compound & symmetry & method & remark & formation energy [eV per atom] & measured \\
\hline
Li$_6$Br$_2$ICl$_3$ & P1, no. 1 & PET-OMat-S+D3(BJ) (machine-learned potential) & - & -1.86 & - \\
MgZn3S2Se2 & Amm2 & DFT-HSE06 & - & -1.03 & - \\
ScMg$_6$Ca & P$\bar{6}$m2, no. 187 & r2SCAN+SOC & doubtful: it includes the strain energy of another functional's geometry & -0.03 & - \\
HgAu$_2$SiS$_2$Se$_2$ & C2, no. 5 & PET-OMat-S (machine-learned potential) & - & -0.24 & - \\
Sc3ZnAl3Ge2 & P-62m & AM05 & - & -0.60 & - \\
ZrTi$_2$S$_5$Se & P3m1, no. 156 & SCAN+rVV10 & - & -1.59 & - \\
TiMg$_2$O$_4$ & C2/m, no. 12 & DFT-HSE06 & - & -2.95 & TiMg2O4 (Fd-3m): formation enthalpy -2165 kJ/mol (298 K) \\
YGeNO$_2$ & Imma, no. 74 & DFT-PBEsol & - & -1.89 & - \\
Zn$_2$CaCs$_2$Se$_3$S & Cm, no. 8 & r2SCAN+rVV10 & - & -1.44 & - \\
stannite CdCu$_2$SiTe$_4$ & - & BEEF-vdW & - & -0.17 & - \\
ZrHfSe$_2$Te$_2$ & C2/m, no. 12 & MS-PBEl & doubtful: it includes the strain energy of another functional's geometry & -1.10 & - \\
GaIn$_5$As$_4$Sb$_2$ & C222, no. 21 & MACE-MPA-0+D3(BJ) (machine-learned potential) & - & -0.13 & - \\
Rh$_3$Ru$_5$ & Amm2, no. 38 & DFT-r2SCAN & - & 0.02 & - \\
Sc2TeS & R3m & r2SCAN+D3(BJ)-ATM & - & -1.81 & - \\
SnSi$_3$Ge$_6$ & Cm, no. 8 & DFT-r2SCAN & - & 0.04 & - \\
NaBeAs & P4/nmm & PET-OMat-S+D3(BJ) (machine-learned potential) & - & -0.39 & - \\
Ce$_2$O$_2$Te & P$\bar{3}$m1, no. 164 & MACE-MPA-0 (machine-learned potential) & - & -2.89 & - \\
1T-MoTe$_2$ & - & RPA@PBEsol & doubtful: it includes the strain energy of another functional's geometry & -0.14 & MoTe2 (P21/m): formation enthalpy -84 kJ/mol (powder, 298.15 K, quoted from O'Hare and Hope) \\
Zn$_5$MgNi & P4/mmm, no. 123 & DFT-HSE06 & doubtful: it includes the strain energy of another functional's geometry & -0.02 & - \\
Hf$_4$C$_2$SbTe & P$\bar{6}$m2, no. 187 & PET-OMat-S (machine-learned potential) & - & -0.82 & - \\
KCoSe2 & R3m & mBEEF & - & -0.69 & - \\
HfHgF$_6$ & Fm$\bar{3}$m, no. 225 & PET-MAD-S 1.6 (machine-learned potential) & - & -3.12 & - \\
CdMg$_2$N$_2$ & C2/m, no. 12 & DFT (LDA) & doubtful: it includes the strain energy of another functional's geometry & -0.44 & - \\
Zn3SSe2 & Immm & PBEsol+D3(BJ) & doubtful: it includes the strain energy of another functional's geometry & -0.47 & - \\